Calculated properties

[GGA-PBE] zinc-blende ZnS: density = 4.009 g/cm³, mean distance to the nearest neighbour = 2.358 Å, lattice constant a = 5.445 Å, shortest distance from Zn to another atom = 2.358 Å [experiment: density 4.09 g/cm³ (α, cubic, 293 K), a = 5.41 Å (quoted from Landolt-Börnstein)]
[r²SCAN] Cu7AuIn4 (P2/m): density = 10.01 g/cm³, mean distance to the nearest neighbour = 2.643 Å, lattice constant a = 5.427 Å, lattice constant b = 4.370 Å, lattice constant c = 7.702 Å, β of the conventional cell = 90.64 °
[r²SCAN] AgMg2GaS4 (Pmn2_1, #31): density = 3.327 g/cm³, mean distance to the nearest neighbour = 2.353 Å, lattice constant a = 8.074 Å, lattice constant b = 6.757 Å, lattice constant c = 6.485 Å, mean distance from the Mg site to its 4 nearest neighbours = 2.444 Å
[r²SCAN] indium(III) phosphide (R-3m, #166): density = 4.666 g/cm³, mean distance to the nearest neighbour = 2.394 Å, lattice constant a = 4.156 Å, lattice constant c = 20.81 Å, shortest distance from In to another atom = 2.586 Å [experiment: InP (zincblende, F-43m): density 4810 kg/m³ (298 K)]
[GGA-PBE] ZrSi3O8 (C2/m, #12): density = 4.572 g/cm³, mean distance to the nearest neighbour = 1.823 Å, lattice constant a = 8.643 Å, lattice constant b = 5.802 Å, lattice constant c = 4.401 Å, β of the conventional cell = 92.77 °
[GGA-PBEsol] IrCo2Si6 (P-3m1, #164): density = 6.598 g/cm³, mean distance to the nearest neighbour = 2.297 Å, lattice constant a = 3.830 Å, lattice constant c = 9.483 Å, mean distance from the Ir site to its 8 nearest neighbours = 2.442 Å
[GGA-PBE] Na3AsSe3 (P2_13, #198): density = 3.473 g/cm³, mean distance to the nearest neighbour = 2.691 Å, lattice constant a = 8.997 Å, mean distance from the As site to its 3 nearest neighbours = 2.436 Å [experiment: a = 8.925 Å (single crystal, single-crystal X-ray diffraction)]
[rVV10] GeSn2ZnO4 (P4/nmm, #129): density = 5.593 g/cm³, mean distance to the nearest neighbour = 2.135 Å, lattice constant a = 3.857 Å, lattice constant c = 17.54 Å, mean distance from the Ge site to its 4 nearest neighbours = 2.165 Å
[rev-vdW-DF2] WSSe (P-3m1, #164), P-3m1 order with 10% unlike pairs: density = 8.470 g/cm³, mean distance to the nearest neighbour = 2.462 Å
[GGA-PBE] anatase TiO2 (I41/amd), at 10 GPa: density = 3.990 g/cm³, mean distance to the nearest neighbour = 1.921 Å, shortest distance from Ti to another atom = 1.921 Å [experiment: TiO2 (anatase, I41/amd) at ambient pressure: density 3.84 g/cm³ (theoretical density)]
[GGA-PBEsol] VNb2CN2 (C2): density = 7.551 g/cm³, mean distance to the nearest neighbour = 2.157 Å, lattice constant a = 6.284 Å, lattice constant b = 5.025 Å, lattice constant c = 4.010 Å, β of the conventional cell = 106.0 °
[GGA-PBEsol] Ti3N2P2 (P2_1/m, #11): density = 3.719 g/cm³, mean distance to the nearest neighbour = 2.030 Å, lattice constant a = 7.096 Å, lattice constant b = 4.471 Å, lattice constant c = 7.322 Å, β of the conventional cell = 116.1 °